Q: What does PET-OMat-S (machine-learned potential) give for tetragonal intermetallic Ti₃Cu₄ (I4/mmm)?
A: The volume per atom is 14.0 Å³/atom.
When it is measured, the volume is 13.86 Å³/atom (diffraction).

Q: What does GGA-PBEsol give for tetragonal barium iron zinc nitride (Ba₂FeZnN) (P4/mmm) (remark: not the ground state; doubtful; without LO-TO splitting)?
A: The maximum zone-center phonon frequency (no LO-TO splitting) is 734 cm-1.

Q: What does DFT-LDA give for trigonal calcium potassium selenide (CaK₂Se₂) (P3̄m1) (+1.6% biaxial strain in the (10-10) plane, other dimensions held)?
A: The electron effective mass m* is 0.24 m_e.

Task: estimate the TASK result for rhombohedral In₄NAs₂Sb (R3m).
Answer: mean density of states in a window of roughly ±0.2 eV centred on E_F 0.098 states/eV per atom

Task: estimate the vdW-DF3-opt1 result for orthorhombic titanium molybdenum platinum silicide (TiMoPtSi₃) (Amm2).
Answer: mean density of states in a window of roughly ±0.2 eV centred on E_F 0.576 states/eV per atom

Q: What does optB88-vdW give for monoclinic NiSbSe₄ (C2/m) (at 2 GPa)?
A: The theoretical VBM–CBM gap is 0.00 eV.

Q: What does GGA-PBEsol give for tetragonal intermetallic Ti₂Mo₂Ru (I4/mmm)?
A: The single-crystal elastic constant C33 is 397.8 GPa, the single-crystal elastic constant C44 is 91.72 GPa, the Poisson's ratio (Voigt–Reuss–Hill average) is 0.286, the longitudinal sound speed in the polycrystalline material is 6.520 km/s, the aggregate shear-wave velocity V_S is 3.570 km/s and the Debye temperature from elastic constants is 482.4 K.

Task: estimate the r²SCAN result for cubic intermetallic TiCo (Pm3̄m) (+2% biaxial strain in the (110) plane).
Answer: mean density of states in a window of roughly ±0.2 eV centred on E_F 0.575 states/eV per atom, average electron speed at the Fermi level 4.288 10⁵ m/s, spin polarization P close to the Fermi level 67.55 % and maximum spin magnetic moment on a single atom 1.445 Bohr magnetons

Task: estimate the MACE-MPA-0 (machine-learned potential) result for orthorhombic barium nickel oxide (BaNiO₂) (Cmcm) (+2.4% biaxial strain in the (100) plane).
Answer: energy relative to the unstrained structure 9.379 meV/atom and average in-plane stress (σ_xx + σ_yy)/2 (tensile > 0) 3.511 GPa

Q: What does SG4 give for rhombohedral ruthenium nickel silicide (RuNi₂Si₄) (R3̄m)?
A: The volume per atom is 13.2 Å³/atom.

Q: What does GGA-PBEsol give for orthorhombic Ag₂SbGaSe₄ (Ama2) (remark: doubtful: it relaxed to a cell whose proportions differ from the given one's by over 8%)?
A: The energy per atom referenced to the I4̄ atomic arrangement is 18.59 meV/atom.

Q: What does GGA-PBEsol give for tetragonal lanthanum manganese platinum arsenide (La₂MnPt₃As₄) (P4̄m2) (spins ferromagnetic)?
A: The volume per atom is 19.2 Å³/atom.

Q: What does DFT-LDA give for cubic intermetallic CoPt₇ (Fm3̄m) (remark: without LO-TO splitting)?
A: The maximum zone-center phonon frequency (no LO-TO splitting) is 217 cm-1.

Q: What does HSE give for trigonal intermetallic In₃HfRh₈ (P3m1)?
A: The mean density of states in a window of roughly ±0.4 eV centred on E_F is 0.499 states/eV per atom.

Q: What does rMS-RPBEl give for tetragonal intermetallic AuCu₂In₂ (I4mm) (remark: doubtful: it includes the strain energy of another functional's geometry)?
A: The E_form is 0.01 eV atom⁻¹.

Task: estimate the MACE-MPA-0 (machine-learned potential) result for cubic Cu₄Sb₆N₁₂O (I4̄3m).
Answer: lowest optical phonon frequency at Γ (imaginary shown as negative) -98.60 cm-1

Q: What does HSE give for rhombohedral gallium cobalt fluoride (GaCoF₆) (R3̄)?
A: The magnetization M is 0.50 μB/atom.

Task: estimate the GGA-PBEsol result for ZnIn2GeN4 (I-42m).
Answer: theoretical min. direct gap 0.417 eV

Q: What does MACE-MPA-0+D3(BJ) (machine-learned potential) give for tetragonal cesium chromium selenide (Cs₄CrSe₄) (I4̄2m)?
A: The lowest optical phonon frequency at Γ (imaginary shown as negative) is 30.12 cm-1.

Task: estimate the PBEsol+DMFT result for orthorhombic intermetallic Co₂Cu₄AgAl (Pmm2).
Answer: maximum long-time d-shell magnetic moment in the paramagnetic phase 1.210 Bohr magnetons, maximum short-time (τ = 0) d-shell moment 1.681 Bohr magnetons and effective mass enhancement 2.688

Q: What does r²SCAN give for rhombohedral intermetallic Ag₃Cu₃Sn₂ (R3m) (at 3 GPa)?
A: The volume per atom is 16.1 Å³/atom.

Q: What does r²SCAN give for hexagonal intermetallic LuIrAl (P6̄2m) (-3.6% biaxial strain in the (0001) plane) (remark: doubtful)?
A: The energy relative to the unstrained structure is 10.55 meV/atom.

Q: What does r²SCAN give for vanadium dioxide(R) (+2.25% shear strain between [110] and [001])?
A: The mean density of states in a window of roughly ±0.2 eV centred on E_F is 0.458 states/eV per atom, the spin polarization P close to the Fermi level is 100 %, the maximum spin magnetic moment on a single atom is 0.961 Bohr magnetons, the energy relative to the unstrained structure is 2.031 meV/atom and the shearing stress is 2.932 GPa.

Task: estimate the MS-PBEl result for Sr2CoPd3Ga4 (P-4m2) (remark: doubtful: it includes the strain energy of another functional's geometry).
Answer: E_form -0.59 eV atom⁻¹